DFT results

CoO (P4₂/mmc), on the lattice of PdO; revPBE; electronic DOS in a window of about ±0.2 eV centered on the Fermi energy 1.306 states/eV per atom; ⟨vF⟩ 1.431 10⁵ m/s; spin polarization P close to the Fermi level -43.76 %; maximum local spin moment 2.143 μB; vs expt.: unstrained CoO (Fm-3m): ordered moment = 3.98 μB (for Co, at a low temperature)
BaFeO₃ (Pm3̄m), +2.25% shear strain between [001] and [110]; PBE; electronic DOS in a window of about ±0.2 eV centered on the Fermi energy 0.229 states/eV per atom; spin polarization P close to the Fermi level -15.00 %; maximum local spin moment 2.810 μB; strain energy Es 2.154 meV atom⁻¹; shear stress 2.484 GPa
TiS2 (P-3m1), +2.4% uniaxial strain along [1-100], other dimensions held; AM05 (remark: doubtful); electronic DOS in a window of about ±0.2 eV centered on the Fermi energy 0.174 states/eV per atom
MoZrN2 (P63/mmc); PBEsol; electronic DOS in a window of about ±0.2 eV centered on the Fermi energy 0.268 states/eV per atom
NbPtSiP (P4/nmm); LDA; electronic DOS in a window of about ±0.2 eV centered on the Fermi energy 0.394 states/eV per atom
NbSi₆Ta₂ (C222), -1.5% biaxial strain in the (001) plane; r²SCAN; electronic DOS in a window of about ±0.2 eV centered on the Fermi energy 0.357 states/eV per atom; strain energy Es 9.375 meV atom⁻¹; average in-plane stress (tensile positive) -6.958 GPa
GePt (P6₃/mmc); r²SCAN; electronic DOS in a window of about ±0.2 eV centered on the Fermi energy 0.407 states/eV per atom; ⟨vF⟩ 8.276 10⁵ m/s
Ba₂BiNbO₆ (P4/mmm), on the lattice of Pb2BiNbO6; r²SCAN; electronic DOS in a window of about ±0.2 eV centered on the Fermi energy 0.130 states/eV per atom
P₂W (I4/mmm), on the lattice of WAs2; r2SCAN+rVV10; electronic DOS in a window of about ±0.2 eV centered on the Fermi energy 0.714 states/eV per atom; ⟨vF⟩ 5.124 10⁵ m/s
ordered PtGe₀.₅Si₀.₅ (P2₁/m); PBEsol+SOC; electronic DOS in a window of about ±0.2 eV centered on the Fermi energy 0.255 states/eV per atom
AlBiO₆Sr₂ (P4/mmm); PBEsol (remark: doubtful); electronic DOS in a window of about ±0.2 eV centered on the Fermi energy 0.081 states/eV per atom
PSTe₂Y₂ (P3̄m1); PBE; electronic DOS in a window of about ±0.2 eV centered on the Fermi energy 0.977 states/eV per atom
AsClTa (R3m), at 2 GPa; PBE+D3(BJ); electronic DOS in a window of about ±0.2 eV centered on the Fermi energy 0.467 states/eV per atom
P₄Ta₃V (Pmm2); PBE; electronic DOS in a window of about ±0.2 eV centered on the Fermi energy 0.192 states/eV per atom
hcp Cd; LDA; electronic DOS in a window of about ±0.2 eV centered on the Fermi energy 0.223 states/eV per atom; ⟨vF⟩ 14.04 10⁵ m/s
AuCuPdSn (P3m1); PBE; electronic DOS in a window of about ±0.2 eV centered on the Fermi energy 0.434 states/eV per atom; ⟨vF⟩ 7.183 10⁵ m/s